Computed values

compound, space group, case, functional, remark, result, measured
Cu3Au-type Ni3Sn, -, -, DFT (r2SCAN), -, DOS within ~0.4 eV of EF 0.775 states/eV per atom, -
Co4NiCu, P3m1, "(11-20) surface, 7.4 Å film", DFT (PBEsol), -, vacuum work function 4.51 eV, -
Zr4WZn3, P4/mmm, "point defect Ni_Zn (next to 1 W, 5 Zn and 8 Zr), 1 out of 12", hybrid DFT (HSE06), -, substitution energy 0.40 eV, -
TaNi2Al2Ge, I4/mmm, -, DFT (r2SCAN), -, volume per atom 13.3 Å³/atom, -
AsP, P3m1, "sheet, 1 layer thick", HISS, -, calculated bandgap 2.85 eV, "bulk AsP (alloy, Cmce): band gap = 0.23 eV (FTIR absorption)"
YAu2Si2, I4/mmm, -, DFT (PBEsol), -, DOS within ~0.4 eV of EF 0.249 states/eV per atom, -
α-PbO2-type SnO2, Pbcn, -, TPSS, doubtful: it includes the strain energy of another functional's geometry, ΔEf -1.70 eV atom⁻¹, "SnO2 (tetragonal, P42/mnm): formation enthalpy = -580.7 kJ/mol (298 K)"
Mo3Co3Al2, R32, "(10-10)-oriented surface, slab thickness = 4.0 Å", DFT (r2SCAN), -, γ_surf 2.33 J/m², -
Co2AuSn4, R-3m, "(0001)-oriented surface, slab thickness = 9.0 Å", DFT (r2SCAN), -, γ_surf 0.92 J/m², -
chalcopyrite silver aluminum diselenide, -, "point defect Na_Al, 10% Na doping", DFT (LDA), -, calculated largest gap near EF 1.196 eV; calculated highest occupied to lowest unoccupied eigenvalue gap 0.000 eV, undoped AgAlSe2 (I-42d): band gap = 2.5 eV
La3CuSiS7, P63, "point defect Bi_S (site 2 of 3), 1 out of 14", DFT (r2SCAN), -, a-axis length 10.43 Å; cell length c 5.957 Å; mean nearest-neighbor distance dNN of the dopant site 2.582 Å; relative variation of the volume per atom 3.788 %, -
BaAgBi, P63/mmc, "point defect Cs_Ba, 1 out of 8", WC, -, calculated highest occupied to lowest unoccupied eigenvalue gap 0.000 eV, -
InGa3N2As2, Pm, "Se substituting for As (next to 3 Ga and 1 In), 1 in 8", DFT (r2SCAN), -, "a-axis length 6.081 Å; cell parameter along the b axis 3.678 Å; cell length c 6.397 Å; doped-site bond distance d_avg, averaged over the 4 nearest neighbours 2.513 Å; relative variation of the volume per atom 0.751 %", -
AgCrTe2, R-3m, "(10-10)-oriented surface, slab thickness = 4.5 Å", hybrid DFT (HSE06), -, magnetization M 0.81 μB/atom, -
SnGe13, R3m, "point defect V_Ge^{0} (site 13 of 13), 42-atom cell, Sn-rich growth conditions", PET-OMat-S (machine-learned potential), -, energy of formation 0.86 eV, -
CuC4N2H4Cl2, -, sheet, DFT (LDA), -, electron affinity χ 5.25 eV, -